ordered W$_{0.75}$Mo$_{0.25}$S$_{1.25}$Se$_{0.75}$ in #6, at a pressure of 6 GPa / rev-vdW-DF2 / maximum distance from W to its first-shell neighbors: 2.522 Å / volumetric change: -8.655 %
Cu$_{3}$In$_{2}$AlO$_{6}$ in #12, +3% biaxial strain in (001), no Poisson relaxation / SevenNet-0 (machine-learned potential) / total energy per atom referenced to zero strain: 23.91 meV per atom / average of the two in-plane principal stresses (tension taken as positive): 9.304 GPa
CrPI in #187 / DFT-PBE (remark: doubtful: it includes the strain energy of another functional's geometry) / ΔE$_{f}$: -0.05 eV atom⁻¹
CuAlC$_{2}$O$_{6}$ in #148 / MACE-MPA-0 (machine-learned potential) (remark: without LO-TO splitting) / highest optical phonon frequency at Γ: 1355 cm-1
ordered Ta$_{1.5}$Nb$_{0.5}$CN in #156, uniaxial strain ∥ [0001]: +2%, transverse dimensions constant / DFT-PBE / density of states within about 0.2 eV of the Fermi energy: 0.600 states/eV per atom / total energy per atom referenced to zero strain: 6.638 meV per atom / longitudinal stress in uniaxial tension (+) or compression (−): 7.797 GPa
Mg2SnGeO6 in R3 / DFT-PBE / computed E$_{gap}$: 2.99 eV
InAlO$_{3}$ in #221 / DFT-PBEsol / ν$_{H}$: 0.301 / longitudinal acoustic velocity (polycrystalline average): 7.048 km s⁻¹ / polycrystalline shear wave velocity: 3.759 km s⁻¹ / θ$_{D}$ from elastic constants: 581.4 K
Na$_{2}$FeO$_{3}$ in #36, +1% biaxial strain in (001), no Poisson relaxation / revTPSS / hole effective mass m$_{h}$* harmonically averaged over directions: 2.033 m0 / largest atomic spin magnetic moment: 2.755 μB
cubic BAs, shear strain of +1.12% between the [110] and [001] directions / DFT-PBEsol (remark: doubtful) / m$_{e}$*: 0.29 m0
rutile MgF$_{2}$ in #136, (001) in-plane biaxial strain of -3.6% / r²SCAN+D3(BJ) / cell volume per atom: 10.2 A^3/atom; vs experimental value: unstrained MgF2 (P42/mnm): volume 10.73 Å³/atom (diffraction)
Al$_{3}$B$_{5}$N$_{8}$ in #156 / r²SCAN+D3(BJ)-ATM+SOC (remark: doubtful: it includes the strain energy of another functional's geometry) / ΔE$_{f}$: -0.63 eV atom⁻¹
ordered ScGa$_{0.5}$Al$_{0.5}$O$_{3}$ in #146 / DFT (LDA) / hole effective mass m$_{h}$* harmonically averaged over directions: 1.585 m0
ordered Hf$_{0.5}$Zr$_{0.5}$S$_{2}$, two-dimensional (2D) nanosheet, +3% in-plane uniaxial strain perpendicular to the shortest lattice vector, other dimensions fixed / PBE+SOC / ionization potential: 6.43 eV
gamma-Li3AsO4 in Pnma / DFT-PBE / ΔE$_{f}$: -1.94 eV atom⁻¹; vs experimental value: Li3AsO4 (Pmn21): formation enthalpy -1702 kJ/mol (298 K, Barin's thermochemical tables)
Fe$_{5}$Pt$_{3}$Ni$_{2}$ in #123, -4.5% biaxial strain in (100), no Poisson relaxation / DFT-PBEsol / net magnetization: 1.53 μB/atom
Hf$_{2}$NbN$_{2}$ in #160 / PET-OMAD-S (machine-learned potential) / cell volume per atom: 13.1 A^3/atom
Rb$_{3}$LiV$_{2}$O$_{7}$ in #20 / PBE+U / cell volume per atom: 18.4 A^3/atom
ordered In$_{0.5}$Ga$_{0.5}$N in #156 / GFN1-xTB (tight binding) / cell volume per atom: 15.0 A^3/atom
CuAlO$_{2}$ in #160 / DFT-HSE06 / computed E$_{gap}$: 0.00 eV
MnFePtNi$_{5}$ in #47 / DFT-PBEsol / cell volume per atom: 11.4 A^3/atom
AgInTe$_{2}$ in #166 / DFT-PBEsol / mass per unit volume: 7.621 g/cm3 / nearest-neighbor distance averaged over all atoms: 2.938 Å / lattice parameter a: 4.206 Å / lattice parameter c: 20.39 Å / average distance from the Ag site to its 6 nearest neighbors: 2.912 Å; vs experimental value: AgInTe2 (chalcopyrite, I-42d): density 6.12 g/cm³ (X-ray)
zinc-blende Sn$_{0.5}$Ge$_{0.5}$ / DFT-r2SCAN / cell volume per atom: 28.8 A^3/atom
molybdenum rhenium sulfide (Mo₃ReS₈) in Pmm2, [010] axis strained uniaxially by +1% / GFN1-xTB (tight binding) (remark: doubtful: it relaxed to a cell whose proportions differ from the given one's by over 8%) / density of states within about 0.4 eV of the Fermi energy: 0.229 states/eV per atom / total energy per atom referenced to zero strain: 0.400 meV per atom / longitudinal stress in uniaxial tension (+) or compression (−): 0.726 GPa
CuSe in #129, (001) in-plane biaxial strain of +0.8% / DFT (LDA) / density of states within about 0.2 eV of the Fermi energy: 0.659 states/eV per atom / total energy per atom referenced to zero strain: 0.610 meV per atom / average of the two in-plane principal stresses (tension taken as positive): 0.769 GPa